Calculated properties

Sb2Se3 (space group C2/m); PBEsol+D3; cell volume per atom: 26.0 Å3/atom [measured: Sb2Se3 (Pnma): volume = 27.09 Å³/atom (diffraction)]
r-boron nitride; LDA; cell volume per atom: 8.5 Å3/atom [measured: BN (F-43m): volume = 5.91 Å³/atom (diffraction)]
AlGa3InY3N8 (space group C222); GGA-PBEsol; cell volume per atom: 11.7 Å3/atom
SnZrS4 (space group P2/m); LDA; cell volume per atom: 21.2 Å3/atom